compound & symmetry & system & theory & remark & result & measured \\
\hline
spinel FeCr2S4 & Fd-3m & at 10 GPa & DFT (PBE) & - & a-axis lattice constant 9.571 Å; density 4.365 g cm⁻³; average nearest-neighbor distance 2.222 Å; shortest S–neighbor distance in the first coordination shell 2.177 Å; distance from sulfur to the furthest atom in its first coordination sphere 2.334 Å; dilatation ΔV/V -9.711 % & FeCr2S4 (daubréelite, Fd-3m) at ambient pressure: density = 3.83 g/cm³; FeCr2S4 (spinel, Fd-3m) at ambient pressure: a = 9.97 Å \\
SnSiC₂ & No. 115 & fixed TiSiC₂ cell & DFT (PBEsol) & - & theoretical minimum vertical band gap 2.244 eV & - \\
Na₂ClI & No. 38 & - & GW (G₀W₀@PBEsol) & - & theoretical band gap 5.28 eV & - \\
B2NSb & P-3m1 & - & DFT (PBEsol) & - & density of states N(E) averaged over approximately E_F ± 0.2 eV 0.210 states/eV per atom & - \\
MnCdTe2 & R3m & at 0.5 GPa & DFT (PBEsol) & not the ground state & mean atomic volume 31.9 Å3/atom & - \\
CaF2 & P42/mnm & +3.6% biaxial strain in the (001) plane, other dimensions held & DFT (PBE) & - & average nearest-neighbor distance 2.322 Å; shortest Ca–neighbor distance in the first coordination shell 2.322 Å; distance from calcium to the furthest atom in its first coordination sphere 2.359 Å & - \\
BaPSe3 & P21/c & +1.6% uniaxial strain along [001] & DFT (PBE) & - & a-axis lattice constant 7.139 Å; cell parameter along the b axis 8.060 Å; cell length c 12.68 Å; density 4.450 g cm⁻³; average nearest-neighbor distance 2.443 Å; shortest P–neighbor distance in the first coordination shell 2.204 Å & BaPSe3 (P21/c): a = 7.046 Å (single crystal, single-crystal X-ray diffraction, on the paper's own axes) \\
Pt₂Pd₄GeSi₂ & No. 38 & uniaxially strained by +0.8% along [001] & r2SCAN meta-GGA & - & density of states N(E) averaged over approximately E_F ± 0.2 eV 0.200 states/eV per atom & - \\
ZnAlC & F-43m & - & MACE-MPA-0 (machine-learned potential) & - & lowest q = 0 optical phonon frequency ν_opt (minus sign if imaginary) 52.57 cm-1 & - \\
Cu2In2SSe3 & C2 & - & DFT (PBE) & - & E_form -0.46 eV per atom & - \\
akimotoite (MgSiO₃) & - & - & HSE06 hybrid DFT & - & theoretical band gap 7.58 eV & MgSiO3 (enstatite, Pbca): band gap = 8.8 eV (300 K, normal-incidence specular reflectance) \\
BaSnZr2O6 & Pmm2 & - & DFT (PBEsol) & - & theoretical minimum vertical band gap 2.983 eV & - \\